According to r2SCAN+D4, GaAl₂Se₃ in C2/c has a volume of 25.0 Å³ per atom.
According to DFT (r2SCAN), HgSnSCl₂ in Cmcm has a volume of 25.5 Å³ per atom.
At the r2SCAN+U level, CuAlBO4 in Pnma shows a volume of 8.7 Å³ per atom.
At the hybrid DFT (HSE06) level, Pb₁₅NiS₃₂ in I4 shows a volume of 23.8 Å³ per atom.
At the DFT (r2SCAN) level, KLaBe2Si2 in P-3m1 shows a volume of 22.5 Å³ per atom.
According to DFT (r2SCAN), ScGa3Al2 in P-3m1 has a volume of 16.9 Å³ per atom.
According to DFT (r2SCAN), CuAu-ordered copper aluminum disulfide has a volume of 18.3 Å³ per atom. In experiments on CuAlS2 (I-42d), the volume is 18.57 Å³/atom (diffraction).
According to DFT (r2SCAN), K₅Mo₄SbO₁₆ in P1̄ has a volume of 16.6 Å³ per atom.
At the hybrid DFT (HSE06) level, Mg2Sc2Sn2O9 in P3c1 shows a volume of 11.3 Å³ per atom.
According to DFT (r2SCAN), HfGeO₄ (hafnium germanate) in P2₁/c has a volume of 10.9 Å³ per atom. Experiment gives HfGeO4 (I41/a) a volume of 10.34 Å³/atom (diffraction).
According to r2SCAN+U, NiAl2HfO6 in R3 has a volume of 9.8 Å³ per atom.
According to r2SCAN+U, betaII-lithium manganese silicate has a volume of 10.5 Å³ per atom. When it is measured, the volume is 10.52 Å³/atom (295 K, diffraction).
According to DFT (r2SCAN), Ti₃NbC₄ in I4/mmm has a volume of 10.5 Å³ per atom.
At the DFT (r2SCAN) level, LaFeGe₂ in P1̄ shows a volume of 20.2 Å³ per atom.
According to r2SCAN+rVV10, ordered SiSe₀.₅S₁.₅ in Cccm has a volume of 25.2 Å³ per atom.
At the DFT (r2SCAN) level, Ti₇Ta₅Pd₁₆ in Pmmm shows a volume of 15.7 Å³ per atom.
According to DFT (r2SCAN), Ti₂InAs₂O in I4/mcm has a volume of 19.7 Å³ per atom.
According to r2SCAN+rVV10, Bi₂O₂(SO₃) in P1 has a volume of 14.1 Å³ per atom.
At the hybrid DFT (HSE06) level, Li₂SiO₃ (lithium metasilicate) in Cmc2₁ shows a volume of 9.8 Å³ per atom. Experiment gives it a volume of 9.84 Å³/atom (diffraction).
At the DFT (r2SCAN) level, NbRh₄Ga₃ in P2₁/m shows a volume of 14.2 Å³ per atom.
At the hybrid DFT (HSE06) level, Ni₅Sb₄O₁₅ in P3c1 shows a volume of 10.5 Å³ per atom.
At the DFT (r2SCAN) level, SrNd₃Os₄Si₁₂ in Imm2 shows a volume of 18.0 Å³ per atom.
At the HSEsol level, Ba8Bi3AsSe2 in C2 shows a volume of 38.1 Å³ per atom.
According to DFT (r2SCAN), V7Hg2 in I4/mmm has a volume of 15.4 Å³ per atom.